compound & symmetry & system & functional & remark & result & observed \\
\hline
orthorhombic barium zirconium titanium oxide (Ba₃ZrTi₂O₉) & Cmm2 & (100) in-plane biaxial strain of +0.8% & PET-OMat-S (machine-learned potential) & - & V/N 14.2 Å³ per atom & - \\
6H-germanium carbide & - & P63mc symmetry prior to optimization & r2SCAN meta-GGA & - & energy relative to the P3m1 phase -0.53 meV/atom & - \\
orthorhombic intermetallic YZnSn & Imma & - & DFT (PBE) & - & E_f -0.43 eV per atom & - \\
tetragonal ordered Ba₀.₅Ca₀.₅SnO₃ & P4/mmm & - & rigid-ion Morse (force field) & - & V/N 13.5 Å³ per atom & - \\
YSc6N7 & C2/m & -1% biaxial strain in the (010) plane & DFT (PBE) & - & V/N 11.8 Å³ per atom & - \\
tetragonal lutetium yttrium aluminum oxide (LuYAl₂O₆) & P4/mmm & - & DFT (PBEsol) & - & reciprocal of the direction-averaged inverse hole effective mass 0.728 m_e & - \\
SnSeTe & - & sheet, ε_biax = +1.2% in plane & r2SCAN meta-GGA & - & E_strained − E_unstrained 2.243 meV/atom; average in-plane stress σ2D (+ tensile, − compressive) 0.830 N/m & - \\
trigonal ordered MoS₀.₅Te₁.₅ & P3m1 & 14% unlike-species pairs, P3m1 ordering & PET-OMAD-S (machine-learned potential) & doubtful: it includes the strain energy of another functional's geometry & energy relative to the P3m1 ordering with 22% unlike pairs 0.842 meV/atom & - \\
triclinic vanadium zinc oxide (V₇ZnO₁₂) & P1̄ & - & PBE+U & - & E_f -2.26 eV per atom & - \\
La3YO6 & Pm & -1% biaxial strain in the (001) plane & BLYP & doubtful & reciprocal of the direction-averaged inverse hole effective mass 2.463 m_e & - \\
triclinic SnGe₂Te₃ & P1 & 56% unlike-species pairs, P1 ordering & optB88-vdW & - & energy relative to the Cm ordering -0.247 meV/atom & - \\
cubic sodium niobium oxide & Pm3̄m & - & DFT (PBE) & doubtful & reciprocal of the direction-averaged inverse hole effective mass 1.650 m_e & - \\
pyrochlore lutetium titanate & - & - & DFT (PBEsol) & - & Voigt-Reuss-Hill Poisson ratio ν_VRH 0.280; polycrystalline longitudinal sound velocity 6.799 km s⁻¹; polycrystalline transverse sound velocity 3.759 km s⁻¹; Debye characteristic temperature from elastic data 556.7 K & - \\
LaYAl2O6 & P-3m1 & - & DFT (PBEsol) & without LO-TO splitting & highest phonon wavenumber at q = 0 (without LO–TO splitting) 874 cm-1 & - \\
orthorhombic SrSnO3 & Pnma & - & DFT (PBEsol) & - & computed band gap 2.03 eV & band gap 4.1 eV \\
tetragonal ordered Ta₀.₅Nb₀.₅Co₃ & P4/mmm & - & DFT-LDA & doubtful & electronic density of states near the Fermi level (within about 0.2 eV) 0.976 states/eV per atom & - \\
hexagonal LaRu₃GeSi & P6₃/mmc & - & DFT (PBEsol) & - & E_f -0.53 eV per atom & - \\
LaNbO4 & Cmmm & - & DFT (PBE) & - & reciprocal of the direction-averaged inverse hole effective mass 1.345 m_e & - \\
cubic barium gallium tantalum oxide (Ba₂GaTaO₆) & Fm3̄m & - & DFT (PBEsol) & - & crystal density 7.960 g cm⁻³; mean NN distance 2.167 Å; lattice constant a 8.034 Å; mean Ba-site bond distance (CN = 12) 2.840 Å & - \\
luzonite-type Ga₀.₇₅Al₀.₂₅As & - & (001) in-plane biaxial strain of -1.2% & HSE06+D3(BJ)-ATM & - & computed band gap 1.70 eV & Ga0.75Al0.25As (alloy, F-43m): band gap 1.81 eV (film, 300 K, direct, reflectivity) \\
CuAl2-type Ta₂Ni & I4/mcm & - & DFT-LDA & - & V/N 14.8 Å³ per atom & volume 15.55 Å³/atom (diffraction) \\
rhombohedral Sc₂Se₂Te & R3̄m & - & rVV10 & - & K0 35 GPa & - \\
hexagonal manganese ditelluride & P6₃/mmc & - & revPBE & - & electronic density of states near the Fermi level (within about 0.2 eV) 0.373 states/eV per atom; spin polarization P close to the Fermi level 62.29 %; maximum atom-resolved spin moment 3.625 Bohr magnetons & MnTe2 (pyrite, Pa-3): ordered moment 5 μB (for Mn) \\
Pb2NbZrO6 & P4/mmm & on the lattice of Pb2NbTiO6 & r2SCAN meta-GGA & - & electronic density of states near the Fermi level (within about 0.2 eV) 0.322 states/eV per atom & - \\